crystal & symmetry & system & functional & remark & result & experiment \\
\hline
tetragonal Au$_2$Nb$_3$ & I4/mmm & at 3 GPa & PET-OMat-S (machine-learned potential) & - & V/N 17.9 Å³ per atom & Au2Nb3 (I4/mmm) at ambient pressure: volume = 17.34 Å³/atom (diffraction) \\
NbAs2 & C2/m & +1.5% biaxial strain in the (001) plane & GGA-PBEsol & - & V/N 18.1 Å³ per atom & unstrained NbAs2 (C2/m): volume = 18.01 Å³/atom (295 K, diffraction) \\
hexagonal RuPd$_5$ & P$\bar{6}$2m & -1.5% strain applied along the [11$\bar{2}$0] axis & r²SCAN & without LO-TO splitting & ω$_{max}$(Γ) 219 cm^-1 & - \\
monoclinic NbSeS$_4$ & C2/c & - & rVV10 & - & DOS within ~0.4 eV of E$_F$ 0.351 states/eV per atom; max. Γ phonon freq. (computed cell) 385.9 cm^-1 & - \\
tetragonal ZrGaAl$_2$ & I4/mmm & - & WC & - & DOS within ~0.2 eV of E$_F$ 0.313 states/eV per atom; mean magnitude of the group velocity on the Fermi surface 6.648 10⁵ m/s & - \\
Al2Ni3In & R-3m & - & PBEsol+DMFT & - & calculated band gap 0.00 eV & - \\
tetragonal CaMnRhP$_2$ & I$\bar{4}$m2 & -1% strain applied along the [100] axis & GGA-PBEsol & - & lowest optical phonon frequency at Γ (imaginary shown as negative) 182.3 cm^-1 & - \\
rhombohedral BaPdSn$_2$ & R$\bar{3}$m & - & GGA-PBEsol & - & DOS within ~0.2 eV of E$_F$ 0.373 states/eV per atom; mean magnitude of the group velocity on the Fermi surface 6.470 10⁵ m/s; G$_{Hill}$ 27.24 GPa; Young's modulus (Voigt–Reuss–Hill average) 70.32 GPa; elastic stiffness c11 113.9 GPa; elastic stiffness c12 44.96 GPa & - \\
trigonal MgYAu$_2$Cd$_2$ & P$\bar{3}$m1 & biaxially strained by +0.5% in the (0001) plane & PET-MAD-S 1.6 (machine-learned potential) & - & strain energy 0.619 meV/atom; average in-plane normal stress (+ tensile, − compressive) 0.918 GPa & - \\
CaMoN2 & P63/mmc & - & GGA-PBEsol & - & G$_{Hill}$ 162.7 GPa; Young's modulus (Voigt–Reuss–Hill average) 397.3 GPa; elastic stiffness c11 442.0 GPa; elastic stiffness c12 153.5 GPa; elastic stiffness c13 111.1 GPa; elastic stiffness c33 503.2 GPa & - \\
SiGe3O8 & P1 & - & r2SCAN+rVV10 & doubtful: it includes the strain energy of another functional's geometry & mixing energy relative to GeO$_2$ and SiO$_2$ in the Ama2 structure 6.646 meV/atom & - \\
hexagonal VCrIr$_3$Mn$_3$ & P$\bar{6}$m2 & - & PBEsol+DMFT & - & largest persistent d-electron local moment in the paramagnet 1.023 μ_B; instantaneous d-shell moment (maximum over sites) 2.338 μ_B; m*/m$_{band}$ 1.770 & - \\
hexagonal MgY$_2$B$_6$ & P6/mmm & - & GGA-PBEsol & - & DOS within ~0.2 eV of E$_F$ 0.369 states/eV per atom; G$_{Hill}$ 145.8 GPa; Young's modulus (Voigt–Reuss–Hill average) 337.1 GPa; elastic stiffness c11 384.1 GPa; elastic stiffness c12 57.53 GPa; elastic stiffness c13 65.04 GPa & - \\
chalcopyrite CdGeP$_2$ & I$\bar{4}$2d & - & PET-OMat-S (machine-learned potential) & - & V/N 23.1 Å³ per atom & volume = 22.15 Å³/atom (diffraction) \\
trigonal InGaMo$_2$O$_8$ & P$\bar{3}$m1 & - & DSH & - & calculated direct band gap 5.185 eV & - \\
rhombohedral KHSe & R3m & - & r²SCAN & - & hole effective mass m$_h$* harmonically averaged over directions 0.906 m₀; G$_{Hill}$ 5.98 GPa; Young's modulus (Voigt–Reuss–Hill average) 15.73 GPa; elastic stiffness c11 25.43 GPa; elastic stiffness c12 12.83 GPa & - \\